CaCoGe (calcium cobalt germanide) (No. 129) | HSE | volume 18.9 Å^3/atom
C10H4Cl5NO2S (P-1), -1% uniaxial strain along [001] | HSE06+D3(BJ) | minimum optical phonon frequency ω$_{min}$ at the Γ point (imaginary modes negative) 30.10 cm⁻¹
CaTcF$_6$ (calcium technetium fluoride) (No. 148) | GGA-PBEsol | formation enthalpy -2.70 eV per atom
intermetallic Ba$_3$Mg$_3$CdAu$_4$ (No. 8) | LDA | average DOS within approximately ±0.4 eV of the Fermi level 0.534 states/eV per atom
Pb4MgSe3Te2 (R-3m) | r²SCAN | volume 29.7 Å^3/atom
HfZr$_4$N$_5$ (hafnium zirconium nitride) (No. 139), +2.25% biaxial strain in the (110) plane, other dimensions held | r²SCAN | avg. NN distance r$_{NN}$ 2.283 angstrom | shortest Zr–neighbor distance in the first coordination shell 2.286 angstrom | d$_{max}$ from Zr to its first coordination shell 2.375 angstrom
Na5CuN2 (I4/mmm) | r²SCAN | volume 23.0 Å^3/atom
ZrNiCuSi2 (I-4m2) | GGA-PBEsol | single-crystal elastic constant C33 291.0 GPa | single-crystal elastic constant C44 105.3 GPa | ν$_H$ 0.276 | polycrystalline longitudinal sound velocity 6.737 km s⁻¹ | isotropic aggregate V$_S$ 3.750 km s⁻¹ | Θ$_D$ (elastic) 519.8 K
intermetallic Ni$_4$In (No. 74) | PET-OMat-S (machine-learned potential) | bulk modulus K 161 GPa
güggenite (MgCu$_2$O$_3$), +4.5% shear strain between [100] and [001] | LDA | calculated band gap 0.00 eV [observed: unstrained MgCu2O3 (Pmmn): band gap = 1.0 eV]
intermetallic TiIrCoCu (No. 216) | r²SCAN | theoretical density 11.42 g/cc | avg. NN distance r$_{NN}$ 2.578 angstrom | length of lattice vector a 5.953 angstrom | mean Cu-site bond distance (CN = 8) 2.578 angstrom
Ge$_9$Sn (No. 82) | PET-OMAD-S (machine-learned potential) (remark: without LO-TO splitting) | ω$_{max}$(Γ) 275 cm⁻¹
naphthalene (C$_{10}$H$_8$), at 1.5 GPa | PBEsol+D3(BJ) | calculated minimum vertical band gap 2.966 eV [observed: C10H8 (P21/c) at ambient pressure: optical gap = 3.9 eV (lowest singlet exciton)]
intermetallic CsCd$_4$Bi$_3$ (No. 123) | r²SCAN (remark: doubtful) | average DOS within approximately ±0.2 eV of the Fermi level 0.110 states/eV per atom
La$_2$AlInO$_6$ (lanthanum aluminum indium oxide) (No. 148) | GGA-PBEsol | calculated band gap 4.14 eV
Au4Ni (I4/mmm) | PBEsol+DMFT | maximum long-time d-shell magnetic moment in the paramagnetic phase 0.370 Bohr magnetons | highest instantaneous on-site magnetic moment of the d electrons 1.008 Bohr magnetons | mass enhancement m*/m 1.828
intermetallic MnFe$_6$Ga$_6$ (No. 71) | r²SCAN | length of lattice vector a 4.951 angstrom | cell parameter along the b axis 8.412 angstrom | c 8.555 angstrom | theoretical density 7.535 g/cc | avg. NN distance r$_{NN}$ 2.510 angstrom
HfSi$_4$C$_3$Ge$_2$ (No. 44) | r2SCAN+rVV10 | formation enthalpy 0.08 eV per atom
Ca$_3$MgZn$_2$N$_2$P$_2$ (No. 6) | r²SCAN | calculated minimum vertical band gap 1.441 eV
Mg$_2$CuAlTe$_4$ (magnesium copper aluminum telluride) (No. 121) | HSE | volume 30.6 Å^3/atom
Cd$_2$Mn$_2$SSe$_3$ (No. 1), +2.4% uniaxial strain along [001] | GGA-PBEsol | volume 24.9 Å^3/atom
RuCuC5N6O (No. 107) | PBEsol+DMFT | maximum long-time d-shell magnetic moment in the paramagnetic phase 0.740 Bohr magnetons | highest instantaneous on-site magnetic moment of the d electrons 1.474 Bohr magnetons
intermetallic MgNi$_4$Zn$_3$ (No. 123) | r2SCAN+rVV10 | average DOS within approximately ±0.2 eV of the Fermi level 0.269 states/eV per atom
CH$_3$SiNO (No. 62), -1% biaxial strain in the (001) plane | HSE06+BSE | ground-state direct-exciton binding energy 2.921 eV | E$_{opt}$ (first bright exciton) 6.142 eV | n(589 nm) with excitonic effects 1.680